Simulation summary

MACE-MPA-0 (machine-learned potential) gives SnSi8C [R3m] an elastic stiffness coefficient c44 of 26.16 GPa, a Poisson's ratio from the Hill-averaged bulk and shear moduli of 0.331, a longitudinal sound velocity vl (polycrystalline) of 6.384 km/s, a polycrystalline transverse sound velocity of 3.209 km/s and a Debye characteristic temperature from elastic data of 396.1 K.

LDA predicts that trigonal Zr5SSe8Te [No. 156] has a calculated electronic band gap of 0.00 eV.

r²SCAN gives rhombohedral CrTe2F [No. 166] a heat of formation of -0.67 eV atom⁻¹.

MACE-MPA-0 (machine-learned potential) gives monoclinic BaAl4S7 [No. 15] a bulk modulus B0 of 38 GPa.

r²SCAN gives monoclinic In4SSe5 [No. 12] a N(E) within ~0.2 eV of EF of 0.068 states/eV per atom.

optPBE-vdW predicts that rhombohedral SnPb3O6 [No. 146] has an elastic stiffness coefficient c13 of 37.92 GPa, an elastic stiffness coefficient c33 of 30.59 GPa, an elastic stiffness coefficient c44 of 24.86 GPa and a Poisson's ratio from the Hill-averaged bulk and shear moduli of 0.292.

MACE-MPA-0 (machine-learned potential) gives monoclinic Ta2Co2SiGe [No. 6] a heat of formation of -0.11 eV atom⁻¹.

HISS gives monoclinic Co3Au3Sn2 [No. 6] (on the lattice of Co3Cu3Sn2) a calculated electronic band gap of 0.00 eV.

HSE gives tetragonal Na2AlH5 [No. 123] an atomic volume of 12.2 Å³/atom.

PET-MAD-S 1.6 (machine-learned potential) predicts that orthorhombic BeHgGe2P4 [No. 42] has an energy relative to the I-4 ordering of 4.195 meV atom⁻¹.

r2SCAN+D3(BJ) gives trigonal ZrTaSe2Te2 [No. 164] (at 0.5 GPa) a volume change of -1.497 %.

r²SCAN gives tetragonal CeCu2Si2 [No. 139] an atomic volume of 16.1 Å³/atom. When it is measured, the volume is 16.59 Å³/atom (198 K, diffraction).

RPA@r2SCAN predicts that trigonal diphosphorus triselenide [No. 164] has a heat of formation of 0.13 eV atom⁻¹.

MACE-MPA-0 (machine-learned potential) predicts that trigonal Pb5MgSe3Te3 [No. 156] has a bulk modulus B0 of 42 GPa.

TASK predicts that kesterite Cu2ZnGeS4 [I-4] has an onset of the high-absorption region (α ≥ 10/μm) of 2.110 eV, a reflectivity at 589 nm of 28.46 %, a refractive index n (λ = 589 nm) of 3.216, an extinction coefficient at 589 nm of 0.454, a refractive index n (λ = 193 nm) of 2.355 and an extinction coefficient at 193 nm of 1.152. Experiment gives it a refractive index of 2.65 (at 886 nm, variable-angle spectroscopic ellipsometry).

r²SCAN gives orthorhombic Nb8Mo6FeNi [No. 69] (at 6 GPa) an atomic volume of 15.7 Å³/atom.